{"compound": "rhombohedral Li4ReRhSi2", "space_group": "R3m, rhombohedral", "method": "r2SCAN", "ρ [g/cm^3]": 5.80, "ΔE vs. competing phases [meV atom⁻¹]": 76, "atomization energy per atom [eV/atom]": 3.93, "electronic density of states at the Fermi level N(EF) [per eV per atom]": 0.39}
{"compound": "tetragonal cesium hydrosulfide", "space_group": "P4/nmm, tetragonal", "method": "the Bethe-Salpeter equation (on r²SCAN's bands)", "BSE binding energy of the lowest singlet exciton [eV]": 0.763, "singlet–triplet exchange splitting of the lowest exciton [meV]": 468.5}
{"compound": "tetragonal TlScOF2", "space_group": "P4/mmm, tetragonal", "method": "HSE06", "computed electronic band gap [eV]": 3.09}
{"compound": "K2MgPd2", "space_group": "P21/m", "method": "r2SCAN", "formation energy per atom [eV/atom]": -0.29}
{"compound": "hexagonal NiHfS2", "space_group": "P63mc, hexagonal", "system": "temperature: 600", "method": "a constant relaxation time in r²SCAN with spin-orbit coupling", "Seebeck coefficient α (no doping, 600 K) [μV/K]": 59}
{"compound": "rhombohedral Ga2ZrCl6", "space_group": "R-3, rhombohedral", "method": "rVV10", "cell volume per atom [Å3/atom]": 26.9}
{"compound": "YTeCl", "space_group": "Pmmn", "method": "HSE06+D3", "computed electronic band gap [eV]": 1.82}
{"compound": "orthorhombic Cs2Ag2ZrTe4", "space_group": "C222, orthorhombic", "method": "r2SCAN", "ρ [g/cm^3]": 5.31, "ΔE vs. competing phases [meV atom⁻¹]": -50, "atomization energy per atom [eV/atom]": 3.39}
{"compound": "hexagonal Ba3RhN3", "space_group": "P63/m, hexagonal", "method": "r²SCAN+rVV10", "total magnetic moment per atom [μ_B/atom]": 0.17}
{"compound": "tetragonal CsLiHgS2", "space_group": "I-4m2, tetragonal", "method": "G0W0 with spin-orbit coupling", "computed electronic band gap [eV]": 2.70}
{"compound": "orthorhombic CoSCl", "space_group": "Pmmn, orthorhombic", "method": "HSE06", "computed electronic band gap [eV]": 1.18}
{"compound": "monoclinic terbium tantalate", "space_group": "P2/c, monoclinic", "method": "HSE06", "remark": "4f levels left out", "computed electronic band gap [eV]": 5.68, "measured": "TbTaO4 (C2/c): band gap = 4.0 eV (optical transmittance)"}
{"compound": "PbPtI6", "space_group": "R-3", "method": "r2SCAN", "main component Vzz of the iodine EFG tensor [10²¹ V/m²]": 79.18, "iodine quadrupole asymmetry parameter": 0.46, "CQ(¹²⁷I) [MHz]": 1317.2}
{"compound": "trigonal NaLiMnSe2", "space_group": "P3m1, trigonal", "method": "r2SCAN", "highest hole effective mass in any crystal direction [m0]": 3.61, "splitting between the top two valence bands at the VBM [eV]": 0.24, "minimum energy separation to the next conduction band for states near the CBM [eV]": 0.05, "minimum energy spacing between the highest and second-highest valence bands near the band edge [eV]": 0.04}
{"compound": "tetragonal TaPd", "space_group": "P4/nmm, tetragonal", "method": "r2SCAN", "current spin polarisation (positive for majority spin) [%]": 0.0, "smallest principal value of the plasma frequency tensor [eV]": 3.73, "largest principal value of the plasma frequency tensor [eV]": 5.44, "ρ × λ [10⁻¹⁶ Ω m²]": 12.1, "(ρλ)_min (best transport axis) [10⁻¹⁶ Ω m²]": 10.0, "resistivity–mean free path product along the least favorable axis [10⁻¹⁶ Ω m²]": 20.6}
{"compound": "monoclinic ZrTaN3", "space_group": "C2/m, monoclinic", "method": "r2SCAN", "ρ [g/cm^3]": 7.82, "atomization energy per atom [eV/atom]": 6.96}
{"compound": "cubic Cs2TlBiBr6", "space_group": "Fm-3m, cubic", "method": "r²SCAN+rVV10, averaged at 300 K", "direction-averaged hole mass [m0]": 0.16}
{"compound": "CaO", "space_group": "P63/mmc", "method": "r2SCAN", "formation energy per atom [eV/atom]": -3.08, "measured": "CaO (Fm-3m): formation enthalpy = -635.09 kJ/mol"}
{"compound": "orthorhombic TlCuTe", "space_group": "Pnma, orthorhombic", "method": "r2SCAN", "ρ [g/cm^3]": 7.93, "ΔE vs. competing phases [meV atom⁻¹]": 24, "atomization energy per atom [eV/atom]": 2.95}
{"compound": "Hf2SnO5", "space_group": "Amm2", "method": "r2SCAN", "total magnetic moment per atom [μ_B/atom]": 0.00}
{"compound": "tetragonal CuAlSi2P4", "space_group": "I-4, tetragonal", "system": "temperature: 300", "method": "Boltzmann equation in r²SCAN", "isotropic average of the lattice thermal conductivity at 300 K at the r2SCAN level [W m-1 K-1]": 31.7}
{"compound": "TlNi2S3", "space_group": "P-3m1", "method": "HSE06", "computed lowest direct bandgap [eV]": 1.00}
{"compound": "rhombohedral tristrontium uranate", "space_group": "R3, rhombohedral", "method": "r2SCAN", "total magnetic moment per atom [μ_B/atom]": 0.00}
{"compound": "rhombohedral SrLaSn2As3", "space_group": "R3m, rhombohedral", "method": "HSE06", "computed electronic band gap [eV]": 0.20}
{"compound": "trigonal LaIrI", "space_group": "P-3m1, trigonal", "method": "PBE", "total magnetic moment per atom [μ_B/atom]": 0.00}
{"compound": "monoclinic NaMo2S4", "space_group": "C2/m, monoclinic", "system": "wavelength: 633, thickness: 10", "method": "PBEsol, from the optical spectrum", "free-carrier plasma frequency ωp [eV]": 1.82}
{"compound": "cubic Zr3InH", "space_group": "Pm-3m, cubic", "method": "r2SCAN", "ρ [g/cm^3]": 7.18, "ΔE vs. competing phases [meV atom⁻¹]": -14, "atomization energy per atom [eV/atom]": 4.79, "electronic density of states at the Fermi level N(EF) [per eV per atom]": 0.68}
{"compound": "orthorhombic calcium metagermanate", "space_group": "Imma, orthorhombic", "method": "r²SCAN, averaged at 300 K", "direction-averaged hole mass [m0]": 1.538}
{"compound": "cubic PdPbBi", "space_group": "P213, cubic", "method": "r²SCAN+rVV10", "formation energy per atom [eV/atom]": -0.15}
{"compound": "monoclinic Zn5Zr2Se4Cl10", "space_group": "P2, monoclinic", "method": "HSE06+D3", "computed lowest direct bandgap [eV]": 2.95, "ρ [g/cm^3]": 3.83, "ΔE vs. competing phases [meV atom⁻¹]": 25}
{"compound": "fluorite-type scandium dihydride", "method": "linear response in PBEsol", "EPC constant λ": 0.24}
{"compound": "Na2TiO3", "space_group": "C2/m", "method": "HSE06", "computed lowest direct bandgap [eV]": 4.82, "ρ [g/cm^3]": 3.53, "measured": "Na2TiO3 (phase not stated): density = 3.19 g/cm³"}